Calculated properties

LDA predicts that BiGa3Se4Te2 (Cm, No. 8) has a mean atomic volume of 26.4 Å3/atom. r2SCAN gives LiOH (Ama2, No. 40) a mean atomic volume of 7.7 Å3/atom. In the lab, LiOH (P4/nmm) shows a volume of 9.08 Å³/atom (diffraction). r2SCAN predicts that rock-salt GaTe has a mean atomic volume of 25.1 Å3/atom. As measured, GaTe (C2/m) has a volume of 29.94 Å³/atom (diffraction). PET-OMAD-S+D3(BJ) (machine-learned potential) predicts that Mo2S2SeTe (Cm, No. 8) has a mean atomic volume of 18.2 Å3/atom. PBEsol gives Heusler LuCu2In (Fm-3m) a mean atomic volume of 16.8 Å3/atom. When it is measured, the volume is 17.24 Å³/atom (diffraction). HSE06 predicts that CuCdBa2 (R3m, No. 160) has a mean atomic volume of 42.5 Å3/atom. r2SCAN predicts that ZnMgTe2 (P-4m2, No. 115) has a mean atomic volume of 31.1 Å3/atom. MACE-MPA-0 (machine-learned potential) gives C11b AlCr2 (I4/mmm, No. 139) a mean atomic volume of 12.8 Å3/atom.